Calculated properties

According to rev-vdW-DF2, tetragonal tellurium dichloride in P42/mnm has a calculated smallest direct gap of 0.735 eV. At the WC level, trigonal indium gallium aluminum arsenide (In2Ga3AlAs6) in P3m1 (remark: doubtful: the gap is so narrow that the bands may be crossed or inverted) shows a calculated smallest direct gap of 0.019 eV. At the WC level, 3C-silicon carbide ([110] axis strained by +1.5%, remaining dimensions unchanged) shows a calculated smallest direct gap of 4.312 eV. In experiments on unstrained SiC (3C, F-43m), the smallest direct gap is 6.0 eV (298 K). At the HSE06@PBE level, orthorhombic magnesium zinc oxide (MgZn3O4) in Amm2 (-1% uniaxial strain parallel to [010]) shows a calculated smallest direct gap of 2.981 eV. As measured, MgZn3O4 (alloy, P63mc) has a band gap of 3.83 eV (film, optical absorption). According to HSE06, LaScAl2O6 in I-42m has a calculated smallest direct gap of 4.699 eV. At the vdW-DF-C09 level, orthorhombic InBN2 in Aem2 shows a calculated smallest direct gap of 2.031 eV. According to HSE06@PBE, Se in P3121 (+1.2% shear strain between [0001] and [11-20]) has a calculated smallest direct gap of 1.049 eV. In experiments on unstrained Se (P3221), the smallest direct gap is 1.95 eV (at an unstated temperature). At the HSE06@PBE level, α-beryllium sulphate shows a calculated smallest direct gap of 9.238 eV. At the GLLB-SC level, trigonal copper indium aluminum selenide (Cu2InAlSe4) in P-3m1 (+1.5% uniaxial strain parallel to [11-20]) shows a calculated smallest direct gap of 1.565 eV. At the GW (G₀W₀@PBE) level, cubic zirconium platinum germanide (ZrPtGe) in F-43m (at a pressure of 6 GPa) shows a calculated smallest direct gap of 2.603 eV. According to GW (G₀W₀@PBE), B1 aluminum nitride (-2% isotropic strain within the (111) plane) has a calculated smallest direct gap of 7.625 eV. In experiments on AlN (F-43m), the smallest direct gap is 5.93 eV (film, spectroscopic ellipsometry). At the GW (G₀W₀@PBE) level, 1T-tin(IV) selenide in P-3m1 (+1.5% uniaxial strain parallel to [11-20]) shows a calculated smallest direct gap of 1.143 eV. In experiments on unstrained SnSe2 (P-3m1), the smallest direct gap is 1.62 eV (optical measurement). At the r2SCAN+SOC level, rhombohedral IGZO in R3m ((0001) biaxial strain, ε∥ = +2.4%, ε⊥ = 0) shows a calculated smallest direct gap of 1.420 eV. In the lab, unstrained InGaZnO4 (R-3m) shows a band gap of 3.27 eV (powder, optical gap). At the HSE03 level, orthorhombic aluminum indium nitride (Al2InN3) in Immm shows a calculated smallest direct gap of 3.622 eV. At the mBJ level, w-boron nitride in P63mc shows a calculated smallest direct gap of 9.673 eV. In the lab, BN (hexagonal (layered), P63/mmc) shows a smallest direct gap of 6.42 eV (film, 300 K, photocurrent excitation spectroscopy). According to PBE+rVV10L, rhombohedral magnesium zinc oxide (Mg3ZnO4) in R-3m (-2.25% isotropic strain within the (10-10) plane) has a calculated smallest direct gap of 3.489 eV. According to HSE06@PBE, monoclinic MgH4ZnO4 in P2/m (+2.4% isotropic strain within the (100) plane) has a calculated smallest direct gap of 4.996 eV. At the GLLB-SC level, tetragonal barium zirconium titanium oxide (Ba2ZrTiO6) in P4/mmm shows a calculated smallest direct gap of 3.863 eV. According to HSE06, tetragonal BST50 in P4/mmm has a calculated smallest direct gap of 3.308 eV. In the lab, BaSrTi2O6 (alloy, Pm-3m) shows a smallest direct gap of 3.96 eV (film, optical transmittance). At the vdW-DF-cx level, trigonal Al5Ga5C6N2 in P3m1 shows a calculated smallest direct gap of 1.135 eV. At the PBE0@PBE level, hexagonal zinc indium oxide (Zn2In2O5) in P63/mmc (+3% isotropic strain within the (0001) plane) shows a calculated smallest direct gap of 3.160 eV. According to HSE06@PBE, rhombohedral Ca3SbPO8 in R3m has a calculated smallest direct gap of 4.921 eV. According to LDA, Hf3ZrO8 in Amm2 has a calculated smallest direct gap of 4.393 eV. At the BLYP level, rhombohedral cadmium magnesium sulfide (CdMg4S5) in R3m shows a calculated smallest direct gap of 2.268 eV.